## CoPd$_{2}$Au$_{2}$Cu [Pm, No. 6], -1% biaxial strain in the (001) plane
DFT-PBE results
magnetic moment: 0.4 μB/atom

## Zr$_{2}$TiN$_{2}$O [I4/mmm, No. 139]
DFT-PBEsol results
volume: 11 Å³/atom

## ReMn5Pt2 [Amm2], -2.4% uniaxial strain along [001]
DFT-PBEsol results
volume: 12 Å³/atom

## AuSbSSe [R3m], at 3 GPa
PBE+D3 results
hole mass (harmonic mean over directions): 0.512 m_e

## ScInN$_{2}$ [P3m1, No. 156]
GW (G0W0 from PBE) results
calculated band gap: 2.1 eV

## BiSbSeTe$_{2}$ [Cm, No. 8]
PET-OMat-S+D3(BJ) (machine-learned potential) results
formation energy: -0.2 eV/atom

## Y$_{2}$TaNbO$_{8}$ [C2, No. 5]
DFT-PBE results
electron effective mass: 3.26 m_e

## AuIn$_{2}$Sb$_{2}$ [Aea2, No. 41]
DFT-PBEsol results
remark: doubtful
density of states within about 0.2 eV of the Fermi level: 0.449 states/eV per atom

## InGa$_{2}$AlO$_{6}$ [R3, No. 146], -2.4% biaxial strain in the (0001) plane
DFT-PBEsol results
lowest optical phonon at the zone centre (negative if imaginary): 152.4 cm⁻¹
mean electronic relative permittivity: 4.144
long-wavelength refractive index (mean over directions): 2.036
birefringence (extraordinary less ordinary index): 0.002

## WMoSe$_{4}$, sheet, +2% biaxial strain in its plane
GFN1-xTB (tight binding) results
lowest optical phonon at the zone centre (negative if imaginary): 84.95 cm⁻¹

## anatase TiO$_{2}$, +2% uniaxial strain along [110], other dimensions held
DFT-PBE results
energy relative to the unstrained cell: 3.558 meV/atom
uniaxial stress, positive in tension: 5.568 GPa

## fluorite-type Al$_{2}$Cu, -3% biaxial strain in the (001) plane
EAM (force field) results
volume: 15 Å³/atom
measured: unstrained Al2Cu (I4/mcm): volume 14.96 Å³/atom (diffraction)

## Pb$_{2}$HfZrO$_{6}$ [P4/mmm, No. 123]
DFT-PBEsol results
lattice constant a: 4.125 Å
lattice constant c: 8.252 Å
density: 9.227 g/cm³
mean distance to the nearest neighbour: 2.228 Å
shortest distance from Pb to its first shell of neighbours: 2.909 Å
longest distance from Pb to its first shell of neighbours: 2.925 Å

## famatinite-type Ga$_{3}$AlAs$_{4}$, +2% uniaxial strain along [100]
MACE-MPA-0 (machine-learned potential) results
energy relative to the unstrained cell: 1.559 meV/atom
uniaxial stress, positive in tension: 1.048 GPa

## Ga$_{4}$SeTe$_{5}$ [Cm, No. 8], at 4 GPa
rev-vdW-DF2 results
density of states within about 0.2 eV of the Fermi level: 0.280 states/eV per atom

## Hg$_{3}$Mg$_{3}$SeTe$_{5}$ [P3m1, No. 156]
DFT-r2SCAN results
calculated smallest direct gap: 0.621 eV

## Mn2ZrTiO6 [R3], -1.5% biaxial strain in the (0001) plane
DFT (LDA) results
largest spin moment on one atom: 4.154 μB
energy relative to the unstrained cell: 5.378 meV/atom
mean in-plane stress, positive in tension: -5.107 GPa

## Sn$_{3}$GeSi$_{2}$N$_{8}$ [Pm, No. 6], -0.75% uniaxial strain along [010]
DFT-PBE results
energy relative to the unstrained cell: 0.766 meV/atom
uniaxial stress, positive in tension: -2.236 GPa

## Ru$_{2}$Cu$_{5}$Al$_{5}$ [R3, No. 146], +1% biaxial strain in the (0001) plane
AM05 results
calculated band gap: 0.0 eV

## fluorite-type SiO$_{2}$ [Fm$\bar{3}$m, No. 225]
DFT-PBE results
calculated smallest direct gap: 2.010 eV
measured: SiO2 (P42/mnm): optical gap 8.75 eV (single crystal, 290 K, optical absorption threshold)

## β-GaAlO3 [C2/m], -1.5% uniaxial strain along [010]
MACE-MPA-0+D3(BJ) (machine-learned potential) results
energy relative to the unstrained cell: 2.168 meV/atom
uniaxial stress, positive in tension: -4.495 GPa

## PbTiO3 [R3m], -2% uniaxial strain along [0001]
DFT-PBEsol results
calculated band gap: 2.0 eV

## TiHfSi [P6$_{3}$/mmc, No. 194]
DFT-PBEsol results
remark: without LO-TO splitting
highest zone-center phonon: 349 cm-1

## MgCd$_{2}$ZnTe$_{4}$ [Cm, No. 8], +1% biaxial strain in the (001) plane
PBEsol+D3(BJ) results
calculated band gap: 0.8 eV